Simulation summary

At the DFT (r2SCAN) level, monoclinic Cs₆K₄Pd₃Pt₂C₁₀ (space group C2/m) shows a theoretical VBM–CBM gap of 1.47 eV.
At the hybrid DFT (HSE06) level, monoclinic LSAO (SrLaAlO₄) (space group P2₁/c) shows a theoretical VBM–CBM gap of 6.00 eV.
At the hybrid DFT (HSE06) level, Pd3SnO8 (space group C2/m) shows a theoretical VBM–CBM gap of 2.83 eV.
At the hybrid DFT (HSE06) level, monoclinic KCuS₂ (space group C2/c) shows a theoretical VBM–CBM gap of 1.77 eV.
At the DFT (r2SCAN) level, hexagonal lanthanum antimonide (LaSb) (space group P6̄m2) shows a theoretical VBM–CBM gap of 0.00 eV. In experiments on LaSb (NaCl type, Fm-3m), the band gap is 0 eV (a metal, no gap).
According to hybrid DFT (HSE06), Ra4Re6O19 (space group I23) has a theoretical VBM–CBM gap of 0.00 eV.
At the r2SCANh level, orthorhombic Cs₄NaLu₃Ta₂O₁₂ (space group P2₁2₁2) shows a theoretical VBM–CBM gap of 4.61 eV.
At the DFT (r2SCAN) level, W2Si3O12 (space group P321) shows a theoretical VBM–CBM gap of 2.14 eV.
According to hybrid DFT (HSE06), GaCl (space group Fm-3m) has a theoretical VBM–CBM gap of 2.29 eV.
According to hybrid DFT (HSE06), monoclinic La₂BeGeO₆ (space group C2) has a theoretical VBM–CBM gap of 5.55 eV.
At the DD-RSH-CAM with spin-orbit coupling level, monoclinic Na₂LaSbS₄ (space group C2) shows a theoretical VBM–CBM gap of 2.21 eV.
According to DD-r2SCANH with spin-orbit coupling, NaCl-type rubidium hydride has a theoretical VBM–CBM gap of 5.61 eV. Measurements on it find a band gap of 4.91 eV (powder, optical transmission).